Computed values

(101̄0)-oriented Hf₃Ir₂RhAl₃ surface (#189), 6.2 Å slab; HSE06; theoretical band gap: 0.00 eV
Pd2Ni2GeSi (P4mm), neutral Pd vacancy (next to 4 Ge, 4 Ni, 4 Pd and 1 Si), 24-atom cell; HSE12; density of states within about 0.4 eV of the Fermi level: 0.155 states/eV per atom
Ca₄NiO₆ (#167), S_O, substituted fraction x = 1/24; optPBE-vdW; theoretical widest gap near the Fermi level: 1.202 eV; theoretical gap between filled and empty levels: 1.202 eV
(101̄0)-oriented Ti₂Si surface (#189), 17.7 Å slab; HSE06; density of states within about 0.2 eV of the Fermi level: 0.470 states/eV per atom
(100)-oriented TaNbC₂ surface (#129), 4.7 Å slab; r²SCAN+SOC; density of states within about 0.2 eV of the Fermi level: 0.589 states/eV per atom
TaRe₃S₄Te₄ (#160), Sb_Ta, substituted fraction x = 1/4; r²SCAN; density of states within about 0.4 eV of the Fermi level: 0.389 states/eV per atom
Ba₂RuInO₆ (#225), P_O, substituted fraction x = 1/18; r²SCAN (remark: not the ground state); theoretical widest gap near the Fermi level: 0.414 eV; theoretical gap between filled and empty levels: 0.414 eV
(100)-oriented CaRuCoSi₂ surface (#119), 8.0 Å slab; PET-OMat-S (machine-learned potential); surface energy: 1.83 J/m²
LaPd₇ (#225), V_La×, calculated in a cell of 32 atoms; BEEF-vdW (remark: doubtful); density of states within about 0.4 eV of the Fermi level: 1.203 states/eV per atom
Hf₃PTe₃ (#11), V_Hf× (12-fold site), calculated in a cell of 28 atoms; PBEsol; density of states within about 0.4 eV of the Fermi level: 0.406 states/eV per atom
MgZn₅STe₄Se (#6); LDA (remark: doubtful: it includes the strain energy of another functional's geometry); energy of mixing from MgZn5SSe5 and MgZn5STe5 in the Pm structure: 15.06 meV/atom
Ga₆NP₂As₃ (#5), Asᵢ×, 36-site supercell, all Δμ = 0 relative to the elemental phases; PBEsol; formation energy: 2.97 eV
ZrMnPt2, (100) film, about 8 Å thick, with Co for the outermost Mn; HSE06; net magnetic moment: 0.79 μB per atom
CaCu₂O₄ (#53), S_O (site 1 of 2), substituted fraction x = 1/16; HSE12s; theoretical widest gap near the Fermi level: 2.602 eV; theoretical gap between filled and empty levels: 2.602 eV
Cu₂CdSiS₄ (#31), vanadium substitutional on Cd, substituted fraction x = 1/4; r²SCAN; net spin moment of the cell: 3 μB; largest spin moment on one atom: 2.480 μB
(110)-oriented NbMo surface (#221), 9.0 Å slab; LDA; density of states within about 0.2 eV of the Fermi level: 0.886 states/eV per atom
Sc6SiSe5 (C2/m); r²SCAN+D3(BJ)-ATM; density of states within about 0.4 eV of the Fermi level: 0.447 states/eV per atom
(010)-oriented Sc₃P surface (#62), 8.3 Å slab; LDA; work function: 3.23 eV
Sc₄PSe₂S (#10), I_S, substituted fraction x = 1/4; r²SCAN+SOC (remark: doubtful: it includes the strain energy of another functional's geometry); substitution energy: 3.49 eV
La₃MnGaS₇ (#173); r²SCAN (remark: not the ground state); formation energy: -1.99 eV per atom
Fe₆Ge₂P (#189), V_Fe× (13-fold site), 27-site supercell, all Δμ = 0 relative to the elemental phases; OFR2 (remark: doubtful: it includes the strain energy of another functional's geometry); formation energy: 0.22 eV
Ag2Cu2TeO6 (C2/m), (010) surface, 8.8 Å film; r²SCAN (remark: not the ground state); net magnetic moment: 0.18 μB per atom
(112̄0)-oriented HgZn₂S₂Se surface (#156), 4.0 Å slab; LDA (remark: doubtful: it includes the strain energy of another functional's geometry); surface energy: 0.45 J/m²
(112̄0)-oriented Zn₄S₃Te surface (#160), 9.8 Å slab; HSE06; theoretical band gap: 2.50 eV
full-Heusler MnCo₂Al, Fe_Mn, substituted fraction x = 1/8; HSE06; density of states within about 0.4 eV of the Fermi level: 0.579 states/eV per atom; spin polarisation near the Fermi level: -42.85 %; net spin moment of the cell: 41.41 μB; largest spin moment on one atom: 3.445 μB
(100)-oriented YRh₂Zn₂ surface (#127), 18.0 Å slab; HSE12; density of states within about 0.2 eV of the Fermi level: 0.256 states/eV per atom
Sr₂NH (#166), Cuᵢ×, calculated in a cell of 28 atoms; r²SCAN; net spin moment of the cell: 1 μB; largest spin moment on one atom: 0.098 μB
Mg₃Rh₃In (#166), Co_Rh, dopant: Co, 8.33%; LDA; density of states within about 0.4 eV of the Fermi level: 0.419 states/eV per atom
post-perovskite MgGeO₃ (#63); r²SCAN+D3(BJ); theoretical widest gap near the Fermi level: 3.782 eV; theoretical gap between filled and empty levels: 3.782 eV [experiment: MgGeO3 (Pbca): optical gap = 5.68 eV (polycrystal, 295 K, diffuse reflectance)]
In2Si2O7 (C2/m), Y substituting for In, 1 in 8; r²SCAN; substitution energy: -5.44 eV
(112̄0)-oriented InGa₃AsSb₃ surface (#160), 10.8 Å slab; r²SCAN; ionization potential: 4.82 eV
(112̄0)-oriented SrCuP surface (#187), 6.1 Å slab; PBEsol; ionization potential: 3.52 eV